{"formula": "TiSnS4", "sg": "P-3m1", "xc": "SOGGA11-X", "calculated lowest direct band-gap energy E_dir [eV]": 3.036}
{"formula": "PbSc2HfO6", "sg": "R3", "xc": "HSE06", "calculated lowest direct band-gap energy E_dir [eV]": 4.308}
{"formula": "Ag2CdSiTe4", "sg": "I-42m", "case": "on the lattice of Ag2ZnSiTe4", "xc": "HSE06", "calculated lowest direct band-gap energy E_dir [eV]": 1.265}
{"formula": "KInO2", "sg": "R3m", "xc": "HSE06", "calculated lowest direct band-gap energy E_dir [eV]": 3.783}
{"formula": "CdHg2BeTe4", "sg": "I-4", "xc": "HSE06", "calculated lowest direct band-gap energy E_dir [eV]": 1.198, "directionally averaged hole effective mass (harmonic mean) [m0]": 0.189}
{"formula": "ScB3N4", "sg": "P-43m", "xc": "LDA", "calculated lowest direct band-gap energy E_dir [eV]": 3.532}
{"formula": "C", "sg": "Fd-3m", "case": "-1.2% uniaxial strain along [111]", "xc": "DD-r2SCANH", "calculated lowest direct band-gap energy E_dir [eV]": 7.138, "experiment": "unstrained C (diamond, Fd-3m): smallest direct gap 7.3 eV (298 K)"}
{"formula": "BaAl2B2O7", "sg": "R32", "case": "on the lattice of BaSb2B2O7", "xc": "HSE06", "calculated lowest direct band-gap energy E_dir [eV]": 4.237, "experiment": "unstrained BaAl2B2O7 (R32): optical gap 6.19 eV"}
{"formula": "Mg2Zn2STe2Se", "sg": "Pm", "xc": "HSE06", "calculated lowest direct band-gap energy E_dir [eV]": 1.823, "directionally averaged hole effective mass (harmonic mean) [m0]": 0.356}
{"formula": "Au2S", "sg": "Pn-3m", "xc": "TASK", "calculated lowest direct band-gap energy E_dir [eV]": 3.120}
{"formula": "SrPbSe2", "sg": "C2/m", "case": "on the lattice of SrSnSe2", "xc": "WC", "calculated lowest direct band-gap energy E_dir [eV]": 0.802}
{"formula": "Ba4SiGeS4Se4", "sg": "Pm", "xc": "DD-RSH-CAM", "calculated lowest direct band-gap energy E_dir [eV]": 3.894}
{"formula": "LiCuHgSnS4", "sg": "I-4", "xc": "HSE06", "calculated lowest direct band-gap energy E_dir [eV]": 1.478, "directionally averaged hole effective mass (harmonic mean) [m0]": 0.514}
{"formula": "GaAlN2", "sg": "R3m", "xc": "HSE06", "calculated lowest direct band-gap energy E_dir [eV]": 4.018}
{"formula": "TiAs2S6", "sg": "R3", "case": "+0.75% biaxial strain in the (0001) plane", "xc": "LDA", "calculated lowest direct band-gap energy E_dir [eV]": 1.371}
{"formula": "SrMg2Bi2", "sg": "I4/mmm", "xc": "HSE06", "calculated lowest direct band-gap energy E_dir [eV]": 0.527, "median energy of optical transitions [eV]": 3.209}
{"formula": "KAg2YCl6", "sg": "R-3", "case": "on the lattice of KAg2BiCl6", "xc": "r2SCAN0", "calculated lowest direct band-gap energy E_dir [eV]": 5.843}
{"formula": "ferroelectric LiNbO3", "case": "-0.5% biaxial strain in the (0001) plane", "xc": "HSE06", "calculated lowest direct band-gap energy E_dir [eV]": 5.117, "experiment": "unstrained LiNbO3 (R3c): smallest direct gap 3.8 eV (single crystal, optical absorption)"}
{"formula": "Na2SnBr4", "sg": "Cmmm", "xc": "rev-vdW-DF2", "calculated lowest direct band-gap energy E_dir [eV]": 2.800}
{"formula": "Pb2O3", "sg": "P2_1/c", "case": "+3% uniaxial strain along [100]", "xc": "DD-RSH-CAM", "calculated lowest direct band-gap energy E_dir [eV]": 2.592}
{"formula": "La2Y2O4TeSe", "sg": "Amm2", "case": "+1% biaxial strain in the (001) plane", "xc": "HSE06", "calculated lowest direct band-gap energy E_dir [eV]": 2.945}
{"formula": "double perovskite Cs2NaScBr6", "xc": "HSE06", "calculated lowest direct band-gap energy E_dir [eV]": 4.594}
{"formula": "r-BN", "sg": "R3m", "xc": "rMS-RPBEl", "calculated lowest direct band-gap energy E_dir [eV]": 5.126, "experiment": "BN (hexagonal (h-BN), P63/mmc): smallest direct gap 6.4 eV (film, 300 K, photocurrent spectroscopy)"}
{"formula": "Na2Ga2SSe3", "sg": "C2", "xc": "r²SCAN", "calculated lowest direct band-gap energy E_dir [eV]": 2.594}